Cl2Cs2I2Pb in I4/mmm was studied in DD-RSH-CAM with spin-orbit coupling, where its theoretical band gap equals 3.2 eV. In experiments on it, the optical gap is 3.04 eV. Li2CaGeO4 in I-4 was studied in r2SCAN meta-GGA, where its E_f equals -2.3 eV atom⁻¹.